DFT results

Within PBEsol+D3, trigonal In2Ga2SSe3 [P3m1] (-1% uniaxial strain along [11-20]) is found to have a computed smallest direct gap of 0.446 eV.

Within PBE0, SnSi9 [I-4m2] (-0.5% uniaxial strain along [001]) is found to have a computed smallest direct gap of 1.471 eV.

monoclinic ordered WSe1.5S0.5 [Cm] (+3% biaxial strain in the (100) plane) was studied in GFN1-xTB (tight binding), where its computed smallest direct gap equals 1.639 eV.

triclinic Zr2N2O [P1] (-1.5% uniaxial strain along [001]) was studied in DFT (LDA), where its computed smallest direct gap equals 1.828 eV.

Within DFT-PBEsol, rhombohedral TiVO3 [R-3] is found to have a computed smallest direct gap of 0.461 eV.

InP (+2% biaxial strain in the (001) plane, other dimensions held) was studied in GW (G0W0 from PBE), where its computed smallest direct gap equals 0.571 eV. Experimentally, unstrained InP (sphalerite, F-43m) has a band gap of 1.35 eV (at Γ).

AlAsO4 [I-4] (on the lattice of AlPO4) was studied in HSE06@PBE, where its computed smallest direct gap equals 6.510 eV.

Within PBE0@PBE, rhombohedral BaAl2ZrO6 [R32] is found to have a computed smallest direct gap of 5.721 eV.

Ga2AlBN4 [Cm] was studied in HSE06@PBE, where its computed smallest direct gap equals 3.936 eV.

Within DFT-PBE, GeO2 [C2221] is found to have a computed smallest direct gap of 3.580 eV. Experiment gives GeO2 (rutile, P42/mnm) a band gap of 4.68 eV.

ReO3-type WO3 (+1% biaxial strain in the (001) plane, other dimensions held) was studied in HSE06@PBE, where its computed smallest direct gap equals 3.177 eV. Measurements on unstrained WO3 (P21/c) find a smallest direct gap of 3.5 eV (direct optical gap, photoelectrochemical).

Within hybrid DFT (HSE06), La2YCu3O6 [C2/m] is found to have a computed smallest direct gap of 3.939 eV.

Within PBE0@PBE, orthorhombic InAl3P2As2 [Pmm2] (+1.5% biaxial strain in the (010) plane) is found to have a computed smallest direct gap of 2.704 eV.

Within rev-vdW-DF2, monoclinic GaScO3 [Cm] is found to have a computed smallest direct gap of 2.898 eV.

Within HSE06@PBE, orthorhombic ordered Cd0.75Mg0.25S [Cmmm] is found to have a computed smallest direct gap of 1.100 eV.

trigonal ordered In0.5Ga0.5N [P3m1] was studied in hybrid DFT (HSE06), where its computed smallest direct gap equals 1.257 eV. Experiment gives In0.5Ga0.5N (alloy, wurtzite, P63mc) a band gap of 1.75 eV (film, 295 K, optical absorption).

Within DFT-PBEsol, HfSi2N4 [R3m] is found to have a computed smallest direct gap of 2.329 eV.

Within DFT (r2SCAN), t-Te (+2% uniaxial strain along [11-20]) is found to have a computed smallest direct gap of 0.183 eV. As measured, unstrained Te (P3221) has a band gap of 0.33 eV.

trigonal Mg3S2Se [P-3m1] (-1% biaxial strain in the (11-20) plane) was studied in GW (G0W0 from PBE), where its computed smallest direct gap equals 4.378 eV.

orthorhombic CsRbPdIBr5 [Imm2] (+4.5% shear strain between [010] and [100]) was studied in HSE06@PBE, where its computed smallest direct gap equals 1.097 eV.

Within HSE06@PBE, monoclinic InGa2Al3P6 [Pm] (+1% biaxial strain in the (010) plane) is found to have a computed smallest direct gap of 2.140 eV.

trigonal InGa2P3 [P3m1] (+1.5% biaxial strain in the (0001) plane) was studied in WC, where its computed smallest direct gap equals 0.811 eV.

orthorhombic ordered Ge1.5Si1.5N4 [Imm2] (-4.5% uniaxial strain along [100]) was studied in r²SCAN+D3(BJ), where its computed smallest direct gap equals 2.873 eV.

orthorhombic CuGaAsCl [I212121] (-2.4% biaxial strain in the (100) plane, other dimensions held) was studied in hybrid DFT (HSE06), where its computed smallest direct gap equals 1.499 eV.